Computed values

[r2SCAN] VMoCr2 [P4/mmm]: μ_V = -1.21 Bohr magnetons, μ_Mo = -0.62 Bohr magnetons, μ_Cr = 1.34 Bohr magnetons
[r²SCAN+U+rVV10] MoCs3Br7 [Cm, monoclinic]: μ_Mo = 1.67 Bohr magnetons
[r²SCAN+U] Cr2P5O15 [P2/c, monoclinic]: μ_Cr = 2.80 Bohr magnetons
[r²SCAN+U] CrCuSbO6 [P4_2nm, tetragonal]: μ_Cu = 1.03 Bohr magnetons, μ_Cr = -1.69 Bohr magnetons
[r2SCAN] Rb3Y3NpO8 [R-3m]: μ_Np = 2.59 Bohr magnetons
[r²SCAN+U] RuNi2AgO6 [R3, rhombohedral]: μ_Ag = -0.44 Bohr magnetons, μ_Ru = 1.15 Bohr magnetons
[r2SCAN] RuSnCaO6 [P-31c, trigonal]: μ_Ru = 1.12 Bohr magnetons, μ_O = 0.06 Bohr magnetons
[r²SCAN+U] UAc2KO6 [Pnnm, orthorhombic]: μ_U = 0.88 Bohr magnetons
[r²SCAN+rVV10] Cr2Se3 [R-3m, rhombohedral]: μ_Cr = 2.93 Bohr magnetons [experiment: Cr2Se3 (R-3): ordered moment = 2.6 μB (for Cr, 6.5 K, quoted from the magnetic structure study of Adachi et al.)]
[r2SCAN] V6MnGe [Pm-3]: μ_V = 0.30 Bohr magnetons, μ_Mn = -2.31 Bohr magnetons
[r2SCAN] Sr3Ru4O12 [I4/mmm]: μ_Ru = 1.32 Bohr magnetons
[r²SCAN+U] NiRbFr2F6 [I4/mmm, tetragonal]: μ_Ni = 0.91 Bohr magnetons
[r²SCAN+rVV10] Np3PaRb4Te8 [R-3m, rhombohedral]: μ_Pa = 1.42 Bohr magnetons, μ_Np = 3.90 Bohr magnetons
[r²SCAN+rVV10] V3Te4Se2 [C2/m, monoclinic]: μ_Se = -0.13 Bohr magnetons
[r2SCAN] Zr2Np2O5Se2 [I4/mmm, tetragonal]: μ_Np = 3.53 Bohr magnetons, μ_Se = -0.04 Bohr magnetons
[r2SCAN] IrAcF7 [P2_1, monoclinic]: μ_Ir = 0.51 Bohr magnetons